## Ta3Mo [I4/mmm], neutral Ta-on-Mo antisite, 32-atom cell, Mo-rich
PET-OMat-S (machine-learned potential) results
formation enthalpy: 0.35 eV

## Ba2PbF6 [Immm, #71]
r²SCAN results
harmonic mean of the directional hole effective masses: 3.057 m0
G_Hill: 24.94 GPa
polycrystalline Young's modulus (Hill): 66.55 GPa
Hill-averaged Poisson ratio: 0.334
aggregate compressional wave velocity V_P: 4.147 km s⁻¹
v_t (polycrystal): 2.069 km s⁻¹

## (001)-oriented ordered Sc0.6Ga0.4N surface [Immm, #71], film 7.7 angstroms in thickness
HSE06 results
valence band maximum below the vacuum level: 3.26 eV

## Ru [R-3m, #166], H_i[0], calculated in a cell of 36 atoms
r²SCAN results
near-Fermi-level density of states (DOS, window half-width ≈ 0.4 eV): 0.840 states/eV per atom

## RuSn2 [I4/mcm, #140], Ag_Ru, 1 of 8 replaced
PBEsol results
near-Fermi-level density of states (DOS, window half-width ≈ 0.4 eV): 0.545 states/eV per atom

## Bi2S2Se, Br_Se in a sheet, 1 of 7 replaced
HSE06 results
theoretical widest band gap in the vicinity of the Fermi level: 1.566 eV
theoretical HOMO-LUMO gap: 0.000 eV

## (100)-oriented CdHg4Se2Te3 surface [I-4m2, #119], film 4.5 angstroms in thickness
HSEsol results
theoretical band gap: 1.77 eV

## CrRu5Al4 [P4/mmm, #123]
PBEsol results
formation energy from the elements: -0.50 eV per atom

## (010)-oriented Ba2MgAl2As4 surface [C2/m, #12], film 4.0 angstroms in thickness
HSE06 results
valence band maximum below the vacuum level: 3.95 eV

## NiCu5Al4 [P3m1, #156], Si_Al (site 1 of 4), 6.25% Si substitution
r²SCAN results
remark: doubtful: differences from other cells or methods may come from unequal k-meshes, smearings or other settings
near-Fermi-level density of states (DOS, window half-width ≈ 0.4 eV): 0.421 states/eV per atom

## VTa4NbC6 [P-3m1, #164], Va_V[0], 48-atom simulation cell, with respect to the elemental phases
r2SCAN+SOC results
remark: doubtful
formation enthalpy: 4.36 eV

## HfW2TiO8 [Imm2], (010) surface, 10.2 Å film
PET-OMAD-S (machine-learned potential) results
γ_surf: 1.11 J/m²

## Hf4Mn3Ir [Pmmm]
vdW-DF-cx results
near-Fermi-level density of states (DOS, window half-width ≈ 0.4 eV): 0.970 states/eV per atom
DOS spin polarization near E_F: -33.19 %
largest atomic spin magnetic moment: 0.496 Bohr magnetons

## CaIn2TiO6 [R3, #146], Ti_In[0] (site 1 of 2), 40-atom simulation cell, with respect to the elemental phases
r2SCAN+D3(BJ)-ATM results
remark: doubtful: it includes the strain energy of another functional's geometry
formation enthalpy: -3.32 eV

## Sr2SnO4 [P42/ncm, #138], Pd_Sn, 1 of 4 replaced
HSE06 results
theoretical widest band gap in the vicinity of the Fermi level: 2.614 eV
theoretical HOMO-LUMO gap: 2.614 eV
measured: undoped Sr2SnO4 (Cmce): optical gap 4.6 eV (roughly, at an unstated temperature, by optical absorption)

## LuVO3 [Pnma, #62]
PBEsol results
magnetic moment per atom: 0.40 μB per atom

## Ca5VO6 [C2/m, #12], S_O (site 1 of 2), 1 of 24 replaced
BEEF-vdW results
remark: not the ground state; doubtful: it includes the strain energy of another functional's geometry
ΔE_sub: 3.11 eV

## SrAg6As2 [P4/mmm], Zn substituting for Ag (site 1 of 3), 1 in 24
PET-OMAD-S (machine-learned potential) results
ΔE_sub: -0.23 eV

## Sc8Te3S [I4mm]
PET-MAD-S 1.6 (machine-learned potential) results
G_Hill: 25.83 GPa
polycrystalline Young's modulus (Hill): 64.88 GPa
highest Γ-point phonon frequency of the simulation cell: 302.1 1/cm
Hill-averaged Poisson ratio: 0.256
aggregate compressional wave velocity V_P: 4.275 km s⁻¹
v_t (polycrystal): 2.449 km s⁻¹

## MnNiSe2O8 [P-3m1, #164]
PBEsol results
remark: not the ground state
largest atomic spin magnetic moment: 4.389 Bohr magnetons

## ordered AlP0.5As0.5 [I-42d, #122]
PBEsol+D3(BJ) results
theoretical band gap: 1.32 eV

## CsPdO6I [P312, #149], v_O[0], 27-atom simulation cell, with respect to the elemental phases
PBEsol results
formation enthalpy: 1.82 eV

## CaMnOS [Cmc21, #36]
HSE06 results
remark: not the ground state
theoretical band gap: 2.85 eV

## Rb2TeAt6 [I4/m, #87]
r²SCAN results
theoretical direct band gap: 1.463 eV